## MgGeN₂ in R3m, rhombohedral, -2.4% biaxial strain parallel to (0001)
PBEsol on HSE06 bands + spin-orbit coupling results
electron mobility averaged over all directions at room temperature: 764.3 cm2/V·s
mean μ_e in the strained plane at room temperature: 822.0 cm2/V·s
μ_e,⊥(300 K) along the strain-plane normal: 648.9 cm2/V·s

## Li in Im-3m, -1.5% biaxial strain in the (001) plane
optB88-vdW results
volume per atom: 20.0 Å³ per atom
experiment: unstrained Li (Im-3m): volume 21.63 Å³/atom (293 K, diffraction)

## BN in P6̄m2, hexagonal
GFN1-xTB (tight binding) results
volume per atom: 9.3 Å³ per atom
experiment: BN (F-43m): volume 5.91 Å³/atom (diffraction)

## yttrium gallium nitride YGaN₂ in P4̄m2, tetragonal, +0.75% biaxial strain parallel to (110)
PBEsol on HSE06 bands + spin-orbit coupling results
one-third of the trace of the hole mobility tensor at room temperature: 38.08 cm2/V·s
μ_h (strain-plane average, 300 K): 43.91 cm2/V·s
out-of-plane hole mobility at room temperature (normal to the strain plane): 26.40 cm2/V·s